{"formula": "cubic SrSnO3", "sg": "Pm-3m", "xc": "r²SCAN", "volume [A^3/atom]": 13.5, "lab value": "SrSnO3 (Pnma): volume 13.07 Å³/atom (diffraction)"}
{"formula": "hexagonal ZnSe", "sg": "No. 186", "xc": "GGA-PBEsol", "volume [A^3/atom]": 22.4, "lab value": "ZnSe (F-43m): volume 22.55 Å³/atom (diffraction)"}
{"formula": "rhombohedral TaSeS", "sg": "No. 160", "case": "R3m atomic arrangement with 25% mixed pairs", "xc": "rev-vdW-DF2", "volume [A^3/atom]": 20.7}
{"formula": "orthorhombic ZrTa2Ti3Sn3", "sg": "No. 38", "xc": "r²SCAN", "volume [A^3/atom]": 19.5}
{"formula": "monoclinic Pt5Cu7", "sg": "No. 8", "case": "+3% biaxial strain parallel to (001)", "xc": "GGA-PBEsol", "volume [A^3/atom]": 13.2}
{"formula": "tetragonal Ta2Mo3", "sg": "No. 139", "xc": "PET-OMat-S (machine-learned potential)", "volume [A^3/atom]": 16.6}
{"formula": "trigonal BeCdHgSe3", "sg": "No. 156", "xc": "HSE", "volume [A^3/atom]": 25.0}
{"formula": "rhombohedral PdAuSn6", "sg": "No. 148", "xc": "GGA-PBEsol", "volume [A^3/atom]": 24.2}
{"formula": "tetragonal BaZnO2", "sg": "No. 129", "xc": "LDA", "volume [A^3/atom]": 14.4, "lab value": "BaZnO2 (P3121): volume 17.00 Å³/atom (diffraction)"}
{"formula": "tetragonal In3P2Sb", "sg": "No. 139", "xc": "optB86b-vdW", "volume [A^3/atom]": 23.6}
{"formula": "C8H7NSe2", "sg": "P21", "xc": "rVV10", "volume [A^3/atom]": 11.8}
{"formula": "MgSnSi2O7", "sg": "C2", "xc": "SevenNet-0 (machine-learned potential)", "volume [A^3/atom]": 11.6}
{"formula": "rhombohedral Pt6Al", "sg": "No. 148", "xc": "PET-OMat-S (machine-learned potential)", "volume [A^3/atom]": 15.5}
{"formula": "hexagonal V5Ge3", "sg": "No. 193", "case": "-1% [1-100] uniaxial strain", "xc": "r²SCAN", "remark": "doubtful", "volume [A^3/atom]": 14.0, "lab value": "unstrained V5Ge3 (P63/mcm): volume 14.23 Å³/atom (diffraction)"}
{"formula": "orthorhombic MnCo3Pd", "sg": "No. 44", "xc": "MACE-MPA-0 (machine-learned potential)", "volume [A^3/atom]": 12.3}
{"formula": "tetragonal Fe2WCSn", "sg": "No. 123", "xc": "PET-OMat-S (machine-learned potential)", "volume [A^3/atom]": 13.1}